Computed values

Q: What does evGW0 from r2SCAN give for LiO3Sb in Pnna, No. 52?
A: The minimum direct band gap (evGW0) is 5.42 eV.

Task: estimate the evGW0 from PBE result for paratellurite (O2Te).
Answer: minimum direct band gap (evGW0) 4.58 eV
In the lab, it shows a smallest direct gap of 3.79 eV (alpha-O2Te (paratellurite), powder, diffuse reflectance spectroscopy).